First-principles data

TiMoS2Te2 (P-6m2) (ε_biax = +1.5% in the (0001) plane) was studied in rev-vdW-DF2, where its unit cell dimension a equals 3.357 Å, its c-axis lattice parameter equals 13.41 Å, its crystallographic density Dx equals 5.875 g cm⁻³, its mean nearest-neighbour distance equals 2.609 Å, its shortest Te–X distance (X in the first shell) equals 2.762 Å and its maximum distance from Te to its first-shell neighbors equals 2.762 Å. Within MACE-MPA-0 (machine-learned potential), HfZr3Se8 (P-4m2) is found to have a volume per atom of 24.3 Å3/atom. WMoO4 (P-6m2) (ε_biax = -2% in the (0001) plane) was studied in MS2, where its me* equals 0.64 mₑ. Within r2SCAN, C15 Be2Ta (P = 6 GPa) is found to have an electronic DOS in a window of about ±0.2 eV centered on the Fermi energy of 0.528 states/eV per atom. Ru2CuNi (Pmmm) was studied in LAK (remark: doubtful: it includes the strain energy of another functional's geometry), where its heat of formation equals 0.31 eV atom⁻¹. In the lab, GaTe (C2/m) shows a formation enthalpy of -78 kJ/mol (298 K, calorimetry). Within rev-vdW-DF2, GaTe (R3m) is found to have a heat of formation of -0.32 eV atom⁻¹. Within PBE, PtNiAl2 (P21) (remark: doubtful) is found to have an electronic DOS in a window of about ±0.2 eV centered on the Fermi energy of 0.225 states/eV per atom. Cd6SeS2Te3 (P31m) was studied in PBE (remark: doubtful: it includes the strain energy of another functional's geometry), where its heat of formation equals -0.51 eV atom⁻¹. Within PBEsol, PdNiGeSi (P21/m) is found to have a crystallographic density Dx of 7.945 g cm⁻³, a mean nearest-neighbour distance of 2.359 Å, a unit cell dimension a of 5.406 Å, a b-axis lattice constant of 3.428 Å, a c-axis lattice parameter of 5.997 Å and a ∠(a, c) of the conventional cell of 90.35 degrees. Within PBEsol, TiTaGe2 (Pmm2) (ε_biax = +1% in the (100) plane) is found to have an electronic DOS in a window of about ±0.2 eV centered on the Fermi energy of 0.445 states/eV per atom, a mean Fermi velocity ⟨vF⟩ of 5.784 10⁵ m/s and an average in-plane normal stress (+ tensile, − compressive) of 2.285 GPa. In the lab, LaN (Fm-3m) shows a volume of 18.62 Å³/atom (diffraction). Within PBEsol, rock-salt LaN is found to have a volume per atom of 18.1 Å3/atom. Experimentally, P3N5 (Imm2) has a = 2.613 Å (powder XRD, on the paper's own axes). Experimentally, P3N5 (γ, Imm2) at ambient pressure has a density of 3.65 g/cm³. Within PBEsol, γ-P3N5 (P = 6 GPa) is found to have a unit cell dimension a of 2.604 Å, a b-axis lattice constant of 12.69 Å, a c-axis lattice parameter of 4.299 Å, a crystallographic density Dx of 3.811 g cm⁻³, a mean nearest-neighbour distance of 1.660 Å and a shortest P–X distance (X in the first shell) of 1.581 Å. Within PBEsol, Li2BiNbO6 (Amm2) (remark: doubtful: the gap is so narrow that the bands may be crossed or inverted) is found to have a calculated minimum direct energy gap of 0.241 eV. Within PBE, Nb2AsP (Cm) (uniaxial strain ε = +0.8% along [100]) is found to have an electronic DOS in a window of about ±0.4 eV centered on the Fermi energy of 0.294 states/eV per atom, a strain energy per atom of 0.521 meV/atom and an applied uniaxial stress (σ > 0 for tension) of 1.436 GPa. HfNb3N4 (Imm2) (biaxially strained by +3% in the (100) plane, cell otherwise fixed) was studied in r2SCAN, where its mean nearest-neighbour distance equals 2.247 Å, its shortest Hf–X distance (X in the first shell) equals 2.279 Å and its maximum distance from Hf to its first-shell neighbors equals 2.302 Å. Within r2SCAN, IrCu3Al8 (C222) (ε_biax = +1.5% in the (010) plane) (remark: doubtful) is found to have a strain energy per atom of 4.522 meV/atom.